Within rev-vdW-DF2, NiAsSe3 [C2/m] (-3.6% biaxial strain parallel to (001), zero out-of-plane strain) is found to have a density of states within about 0.2 eV of the Fermi energy of 0.606 states/eV per atom, a strain energy per atom of 25.45 meV atom⁻¹ and an avg. in-plane stress (+ = tension) of -5.770 GPa.
BaFe2Ge2O8 [P-3c1] was studied in PBE+U, where its magnetic moment per atom equals 0.00 Bohr magnetons per atom.
ordered Cd0.5Zn0.5SnO2 [Pmm2] (at 6 GPa) was studied in r2SCAN+D3(BJ), where its volume equals 14.5 Å^3/atom.
Within GGA-PBE, SnZnO3 [R32] ((0001) in-plane biaxial strain of -2.4%) is found to have an effective mass of electrons of 0.18 m_0.
Within PBE+D3(BJ), Al2B2N3As [P3m1] is found to have a volume of 13.2 Å^3/atom.
AlCu2Ni [R-3m] was studied in EAM (force field), where its C44 equals 20.33 GPa, its VRH Poisson's ratio equals 0.344, its longitudinal wave velocity of the polycrystalline aggregate equals 4.045 km/s, its speed of sound (shear waves, polycrystal) equals 1.974 km/s and its ΘD (elastic) equals 282.5 K.
cubic ZrBaO3 (+0.8% [111] uniaxial strain) was studied in PET-OMAD-S (machine-learned potential), where its volume equals 14.7 Å^3/atom. In the lab, unstrained ZrBaO3 (Pm-3m) shows a volume of 14.73 Å³/atom (diffraction).
Heusler MnNi2Sn [Fm-3m] (+2% uniaxial strain along [110]) was studied in GGA-PBE, where its magnetic moment per atom equals 1.02 Bohr magnetons per atom. Measurements on unstrained MnNi2Sn (L2_1 Heusler, Fm-3m) find a saturation moment per atom of 1 μB (3 K, SQUID M(H) extrapolated from 7 T).
Within GGA-PBE, ordered In0.5Ga0.5N [P3m1] ((11-20) in-plane biaxial strain of +1.5%) is found to have a volume of 14.2 Å^3/atom.
Within PBE+U, GdRbSiS4 [P2_1] is found to have a calculated k-mesh bandgap (can be wider than the actual bandgap, values under 0.1 eV given as 0) of 2.73 eV.
Within GGA-PBEsol, beta-Mo2HfO8 [C2/c] (+2% biaxial strain parallel to (001), zero out-of-plane strain) is found to have an average nearest-neighbor distance of 1.836 Å, a minimum distance from O to its nearest neighbors of 1.689 Å and a longest O bond length in the first coordination shell of 2.402 Å.
AlKRb2F6 [Fm-3m] was studied in HSEsol, where its calculated E_gap equals 8.80 eV.
Within HSE06@PBE, a 2D slab of ordered W0.5Mo0.5Te2 is found to have a calculated E_gap of 1.53 eV.
Within rSCAN, a 2D slab of ReSnS4 is found to have a density of states within about 0.2 eV of the Fermi energy of 0.150 states/eV per atom.
TiP-type MoC was studied in PET-MAD-S 1.6 (machine-learned potential), where its E_form equals -0.08 eV per atom. In the lab, MoC (phase not stated) shows a formation enthalpy of -2 kcal/mol (298 K).
VW [Cmmm] (+2% biaxial strain in the (001) plane) was studied in GGA-PBE (remark: doubtful: it includes the strain energy of another functional's geometry), where its strain energy per atom equals 0.629 meV atom⁻¹.
rock-salt RbI [Fm-3m] was studied in GGA-PBEsol, where its calculated E_gap equals 3.79 eV. When it is measured, the optical gap is 5.7 eV (lowest absorption peak).
Within PET-OMat-S+D3(BJ) (machine-learned potential), wurtzite InP is found to have a G_Hill of 31.09 GPa, a VRH Young's modulus of 80.19 GPa, a C11 of 107.6 GPa, a C12 of 48.29 GPa, a C13 of 32.87 GPa and a C33 of 129.1 GPa. Experimentally, InP (F-43m) has a shear modulus of 33 GPa and a Young's modulus of 89 GPa.
TeMoO6 [P4mm] was studied in PET-MAD-S 1.6 (machine-learned potential) (remark: without LO-TO splitting), where its maximum zone-center phonon frequency (no LO-TO splitting) equals 972 cm^-1.
Zn2Cd5SSe6 [R3m] ((10-10) in-plane biaxial strain of +3%) was studied in GGA-PBEsol, where its lattice parameter a equals 4.112 Å, its unit cell dimension c equals 74.30 Å, its crystal density equals 5.335 g/cm3, its average nearest-neighbor distance equals 2.548 Å, its minimum distance from S to its nearest neighbors equals 2.549 Å and its longest S bond length in the first coordination shell equals 2.570 Å.
Within r2SCAN meta-GGA, CrBaO3 [Pm-3m] (in the BaMoO3 lattice) is found to have a density of states within about 0.2 eV of the Fermi energy of 0.789 states/eV per atom, a spin polarization near the Fermi level of 100 %, a G_Hill of 52.57 GPa, a VRH Young's modulus of 136.2 GPa, a C11 of 131.3 GPa and a C12 of 100.8 GPa.
ZrPbO3 [Amm2] (+3% biaxial strain parallel to (100), zero out-of-plane strain) was studied in GGA-PBE, where its strain energy per atom equals 19.83 meV atom⁻¹ and its avg. in-plane stress (+ = tension) equals 6.240 GPa.
Within GGA-PBE, ordered Sn0.5Si0.5O2 [P2_1] is found to have an E_form of -2.05 eV per atom.
Within GGA-PBEsol, a 2D slab of ordered VS1.5Se0.5 (in the Sn2S3Se lattice) (remark: doubtful) is found to have a work function Φ of 5.63 eV.